Calculated properties

Task: estimate the PET-OMAD-S (machine-learned potential) result for LiAgB2Si2 in P-3m1.
Answer: average volume per atom 13.2 Å³ per atom

When Si (Fd-3m) is measured, the volume is 20.02 Å³/atom (diffraction).
Task: estimate the optB86b-vdW result for open-framework Si (Si24) in Cmcm.
Answer: average volume per atom 21.8 Å³ per atom

Q: What does PBE give for HgSiN$_2$ in R-3m (P = 2.5 GPa)?
A: The average volume per atom is 10.9 Å³ per atom.

Task: estimate the PBEsol result for Ru2CoPtSi8 in R3m, rhombohedral.
Answer: average volume per atom 14.4 Å³ per atom